Within PBEsol+D3(BJ), NaCl-type CaTe is found to have a computed band gap of 1.35 eV. Experimentally, CaTe (Fm-3m) has an optical gap of 4.1 eV.